| Formula | Space group | System | Functional | Remark | Result | experiment |
|---|---|---|---|---|---|---|
| tetragonal AlGa3Ca | No. 107 | P = 8 GPa | GGA-PBEsol | - | volume 17.9 Å3/atom | - |
| trigonal TaHfTiSe6 | No. 156 | - | RPA@r2SCAN | - | formation energy from the elements -1.17 eV atom⁻¹ | - |
| Nb3ZnPt4 | I4/mmm | - | HSE06 | - | DOS near E_F (about ±0.4 eV) 0.514 states/eV per atom; Voigt–Reuss–Hill shear modulus 105.6 GPa; Hill-averaged Young's modulus 276.2 GPa; frequency of the highest optical mode at Γ in the computed cell 243.5 cm^-1; ΔH_mix relative to NbPt (P4/mmm) and ZnPt (P4/mmm) 148.5 meV atom⁻¹; Hill-averaged Poisson ratio 0.308 | - |
| tetragonal In2EuO4I | No. 123 | - | MACE-MPA-0 (machine-learned potential) | doubtful: the cell is unstable against strain in DFT | C11 156.7 GPa; C12 58.58 GPa; C13 24.12 GPa; C33 86.50 GPa; C44 -27.03 GPa | - |
| rutile HfO2 | - | +2% (001) biaxial strain | LAK | - | volume 13.0 Å3/atom | unstrained HfO2 (P21/c): volume = 11.53 Å³/atom (diffraction) |
| hexagonal Al3Nb | No. 194 | - | PBEsol+DMFT | - | calculated energy band gap 0.00 eV | Al3Nb (phase not stated): band gap = 0 eV (metallic, no gap) |
| monoclinic VGaO4 | No. 13 | - | HSE06 | - | crystal density 5.342 g/cm^3; avg. NN distance r_NN 1.791 Å; unit-cell parameter a 4.436 Å; unit-cell parameter b 5.467 Å; unit cell dimension c 4.734 Å; conventional unit cell angle β 90.55 ° | - |
| B2 NiAl | Pm-3m | - | GGA-PBEsol | - | DOS near E_F (about ±0.2 eV) 0.412 states/eV per atom; mean Fermi speed 7.034 10⁵ m/s | - |
| triclinic GaInSb2O8 | No. 2 | - | r²SCAN | - | average ε_∞ 4.138; zero-frequency electronic refractive index (directional average) 2.034 | - |
| hexagonal CuIn | No. 194 | P = 5 GPa | HSE06 | - | calculated energy band gap 0.00 eV | - |
| monoclinic Ni5V | No. 12 | uniaxial strain ∥ [001]: +0.5% | PET-OMat-S (machine-learned potential) | - | volume 11.0 Å3/atom | - |
| trigonal Sn3Ge8Pb | No. 156 | -2.25% (11-20) biaxial strain | r²SCAN | - | unit-cell parameter a 4.180 Å; unit cell dimension c 20.56 Å; crystal density 6.004 g/cm^3; avg. NN distance r_NN 2.532 Å; minimum distance from Sn to its nearest neighbors 2.583 Å; maximum first-shell bond length around tin 2.629 Å | - |